Computed values

At the EAM (force field) level, Co₃Pt₂ (#164) (under biaxial strain of +0.75% in the (0001) plane) shows an energy relative to the unstrained cell of 1.420 meV/atom and a mean in-plane stress, positive in tension of 2.356 GPa. At the PBEsol level, InAl₅As₃P₃ (#156) (uniaxial [112̄0] strain of -2.25%) (remark: doubtful: the gap is so narrow that the bands may be inverted) shows an electron effective mass of 0.33 m_e. Experimentally, U2BiN2 (I4/mmm) has a volume of 19.37 Å³/atom (diffraction). According to MACE-MPA-0 (machine-learned potential), U₂BiN₂ (#139) has a volume of 19.0 Å³/atom. According to HSE06, Ca₈Pd (#225) has a formation energy of -0.19 eV/atom.